formula, space group, case, theory, result, lab value
marcasite-type osmium diphosphide, -, -, PBEsol, unit-cell edge length a 5.095 angstrom; unit-cell parameter b 5.888 angstrom; c-axis length 2.911 angstrom; calculated density 9.591 g/cm^3; avg. NN distance r_NN 2.275 angstrom; d_min(Os–first shell) 2.339 angstrom, "a = 5.101, b = 5.902, c = 2.918 Å (on the paper's own axes), density = 9.47 g/cm³ (orthorhombic)"
monoclinic Zr4HfC2N3, No. 8, -1.6% (001) biaxial strain, PBE, unit-cell edge length a 10.69 angstrom; unit-cell parameter b 3.224 angstrom; c-axis length 8.064 angstrom; calculated density 8.336 g/cm^3; avg. NN distance r_NN 2.276 angstrom; d_min(C–first shell) 2.257 angstrom, -
Mo2W2S5Se3, -, ultrathin sheet, r²SCAN, unit-cell edge length a 3.234 angstrom; unit-cell parameter b 11.20 angstrom; avg. NN distance r_NN 2.435 angstrom; thickness t measured between outermost atomic centres 3.307 angstrom; d_min(Se–first shell) 2.523 angstrom; longest Se bond length in the first coordination shell 2.534 angstrom, -
In2GaAs3, I-4m2, -, PBEsol, unit-cell edge length a 4.204 angstrom; c-axis length 17.88 angstrom; calculated density 5.507 g/cm^3; avg. NN distance r_NN 2.555 angstrom, -
monoclinic GeSi3O8, No. 12, -, r²SCAN, unit-cell edge length a 8.467 angstrom; unit-cell parameter b 5.454 angstrom; c-axis length 4.245 angstrom; calculated density 4.827 g/cm^3; avg. NN distance r_NN 1.774 angstrom; β (conventional cell) 90.45 degrees, -
trigonal Zn5Mg3S7Se, No. 156, -2% (11-20) biaxial strain, PBEsol, unit-cell edge length a 3.848 angstrom; c-axis length 24.97 angstrom; calculated density 3.577 g/cm^3; avg. NN distance r_NN 2.337 angstrom; d_min(Mg–first shell) 2.386 angstrom; longest Mg bond length in the first coordination shell 2.424 angstrom, -
orthorhombic GaCo2La, No. 62, -, PBE, unit-cell edge length a 6.957 angstrom; unit-cell parameter b 5.550 angstrom; c-axis length 7.384 angstrom, -
orthorhombic Fe4GdGe2, No. 58, -, PBE+U, unit-cell edge length a 6.662 angstrom; unit-cell parameter b 7.729 angstrom; c-axis length 4.092 angstrom, -
ScFeO3, Cc, -, PBE+U, unit-cell edge length a 10.09 angstrom; unit-cell parameter b 5.826 angstrom; c-axis length 11.66 angstrom; β (conventional cell) 90.10 degrees, -
orthorhombic Ga2NbTi, No. 47, -2.25% (001) biaxial strain, LDA, unit-cell edge length a 2.725 angstrom; unit-cell parameter b 3.833 angstrom; c-axis length 5.650 angstrom; calculated density 7.886 g/cm^3; avg. NN distance r_NN 2.724 angstrom; longest Ga bond length in the first coordination shell 2.903 angstrom, -
cubic SrTiO3, Pm-3m, at 4 GPa, PBE, unit-cell edge length a 3.912 angstrom; calculated density 5.090 g/cm^3; avg. NN distance r_NN 2.118 angstrom; d_min(O–first shell) 1.956 angstrom; longest O bond length in the first coordination shell 1.956 angstrom; relative volume change -2.223 %, "SrTiO3 (cubic perovskite, Pm-3m) at ambient pressure: a = 3.905 Å (bulk); SrTiO3 (cubic, Pm-3m) at ambient pressure: density = 5.1 g/cm³ (298 K)"
trigonal In3NPAs, No. 156, -, PBEsol, unit-cell edge length a 3.981 angstrom; c-axis length 9.940 angstrom; calculated density 5.652 g/cm^3; avg. NN distance r_NN 2.368 angstrom, -
monoclinic Ti8CN3, No. 10, at p = 12 GPa, r²SCAN, unit-cell edge length a 4.881 angstrom; unit-cell parameter b 3.006 angstrom; c-axis length 9.729 angstrom; calculated density 5.082 g/cm^3; avg. NN distance r_NN 2.039 angstrom; d_min(Ti–first shell) 2.033 angstrom, -
Y3Sc3FeSb2, Amm2, +2% uniaxial strain along [010], r²SCAN, unit-cell edge length a 4.046 angstrom; unit-cell parameter b 13.91 angstrom; c-axis length 7.895 angstrom; calculated density 5.240 g/cm^3; avg. NN distance r_NN 2.883 angstrom; d_min(Fe–first shell) 2.647 angstrom, -
AgAlO2, P63/mmc, +3% biaxial strain in the (0001) plane, PBEsol, unit-cell edge length a 2.969 angstrom; c-axis length 12.07 angstrom; calculated density 6.015 g/cm^3; avg. NN distance r_NN 1.985 angstrom; d_min(Al–first shell) 1.952 angstrom; longest Al bond length in the first coordination shell 1.952 angstrom, "unstrained AgAlO2 (2H, P63/mmc): a = 2.896, c = 12.219 Å (single crystal, X-ray diffraction)"
trigonal Al3P2As, No. 156, -0.8% (0001) biaxial strain, PBEsol, unit-cell edge length a 3.886 angstrom; c-axis length 9.640 angstrom; calculated density 2.869 g/cm^3; avg. NN distance r_NN 2.377 angstrom; d_min(P–first shell) 2.368 angstrom; longest P bond length in the first coordination shell 2.375 angstrom, -